DFT results

With DFT (LDA), we obtain for S-site P in zirconium carbosulfide MAX phase in P6_3/mmc (1/8 substitution) (remark: doubtful: it includes the strain energy of another functional's geometry) a substitution energy of 1.3 eV. With MACE-MPA-0+D3(BJ) (machine-learned potential), we obtain for YScIn2N4 in C2/m a volume of 13 Å³ per atom. With DFT (LDA), we obtain for a (111)-oriented film of CeAl3 (cerium trialuminide) (thickness ≈ 10 Å, La substituted for the outermost Ce) a density of states within about 0.2 eV of the Fermi level of 0.931 states/eV per atom. With DFT (LDA), we obtain for ordered FeSe0.125S0.125Te0.75 in Amm2 a calculated band gap of 0.0 eV. With DFT-PBE, we obtain for ordered Sn0.25Si0.75 in Cmcm a calculated band gap of 0.0 eV. With DFT (LDA), we obtain for a (001)-oriented surface of HfOS (hafnium oxysulfide) in P2_13 (film thickness 5.6 Å) (remark: doubtful: it includes the strain energy of another functional's geometry) a surface energy of 1.7 J/m². As measured, SrS (Fm-3m) has a volume of 27.26 Å³/atom (diffraction). With DFT (LDA), we obtain for rock-salt SrS in Fm-3m a volume of 26 Å³ per atom. With DFT-PBEsol, we obtain for a (0001)-oriented film of Ag (silver) (thickness ≈ 7 Å, Au substituted for the outermost Ag) a density of states within about 0.2 eV of the Fermi level of 0.300 states/eV per atom. With DFT-PBE, we obtain for a (11-20)-oriented surface of CoAg in P-6m2 (film thickness 5.3 Å) a magnetic moment of 0.9 μB per atom. Calculations on a (10-10)-oriented surface of CuH (copper hydride) in P6_3mc (film thickness 12.2 Å) with PBE+D3 (remark: doubtful: it includes the strain energy of another functional's geometry) yield a surface energy of 1.1 J/m². Calculations on a (11-20)-oriented surface of theta-tantalum nitride (film thickness 10.2 Å) with DFT-r2SCAN yield a density of states within about 0.2 eV of the Fermi level of 0.401 states/eV per atom. Calculations on RuIr2NiAl4 in Pmmm with DFT-r2SCAN yield a density of states within about 0.4 eV of the Fermi level of 0.231 states/eV per atom, a shear modulus (Hill average) of 129.3 GPa, a Young's modulus (Hill average) of 325.3 GPa, a Poisson's ratio (Hill average) of 0.258, a longitudinal speed of sound in a polycrystal of 6.164 km/s and a transverse speed of sound in a polycrystal of 3.521 km/s. With DFT-PBE, we obtain for the (11-20) surface of NiAs-type CrTe in P63/mmc (6.2 Å film) a mean distance to the nearest neighbour of 2.748 Å, a distance between the film's outermost nuclei of 4.215 Å and a shortest distance between two atoms of 2.741 Å. Calculations on a (010)-oriented surface of ordered LiTa0.5Nb0.5O3 in Amm2 (film thickness 6.6 Å) with DFT (LDA) (remark: doubtful: it includes the strain energy of another functional's geometry) yield a surface energy of 0.4 J/m². Calculations on a neutral Bi vacancy (next to 2 Se and 4 Te) in a sheet of Bi4SeTe5 (20-atom cell) with DFT-PBEsol yield a height between the outermost atoms of 7.659 Å. With PET-OMat-S (machine-learned potential), we obtain for Mg2SnSiN4 in I-4 a bulk modulus of 141 GPa.